Calculated properties

DFT (PBEsol) predicts that the (100) surface of FeTi2Si2 (space group P4/mbm) (6.0 Å film) has a magnetization M of 0.00 Bohr magnetons per atom.
DFT (PBEsol) predicts that PdAu₃Al₄ (space group Cc) (remark: doubtful: the cell and its end members may not have kept one structure) has a ΔE_mix vs. Pnma AuAl and Pnma PdAl of -27.10 meV per atom.
HISS predicts that the (110) surface plane of WPd₅Cu₄ (space group P4/mmm) (3.9 Å thick film) (remark: doubtful: it includes the strain energy of another functional's geometry) has a surface energy γ of 1.67 J/m2.
r2SCAN+D4 gives the (010) surface of Al2NP (space group Cm) (3.5 Å film) a calculated bandgap of 3.19 eV.
DFT (LDA) gives KICl₂ (space group P6₃/mmc) a cell volume per atom of 37.4 A^3/atom. As measured, KICl2 (P21/c) has a volume of 33.47 Å³/atom (diffraction).
DFT (r2SCAN) predicts that Ca₄Zn₃In (space group Fmmm) has a unit cell dimension a of 7.369 Å, a b-axis lattice constant of 7.517 Å, a lattice constant c of 14.77 Å, a crystal density of 3.826 g/cm^3, a ⟨dNN⟩ of 3.197 Å and an avg. distance from In to its 8 NNs of 3.243 Å.
DFT (PBEsol) gives the (101) surface plane of NiNbGe₂ (space group P4/nmm) (10.1 Å thick film) a work function Φ of 4.83 eV.
r2SCAN+D3(BJ) gives I replacing S (site 1 of 5) in ZrSn₃S₅Te₃ (space group P3m1) (1-in-15 replacement) a DOS near EF (about ±0.4 eV) of 0.232 states/eV per atom.
hybrid DFT (HSE06) gives a neutral In vacancy (site 2 of 2) in Sc₅In₂GaN₈ (space group Cm) (simulation box of 32 atoms) a calculated largest gap near EF of 1.771 eV, a calculated gap between the highest occupied and lowest unoccupied levels of 0.000 eV and a maximum site-projected spin moment of 0.357 Bohr magnetons.
hybrid DFT (HSE06) gives PbCd₂STe₂ (space group P3m1) a calculated largest gap near EF of 1.538 eV and a calculated gap between the highest occupied and lowest unoccupied levels of 1.538 eV.
DFT (r2SCAN) predicts that Mg₆Pd₅Sn (space group Immm) has a DOS near EF (about ±0.4 eV) of 0.316 states/eV per atom.
hybrid DFT (HSE06) gives the (100) surface plane of K₂CuVS₄ (space group Fddd) (4.0 Å thick film) an ionization potential of 4.71 eV.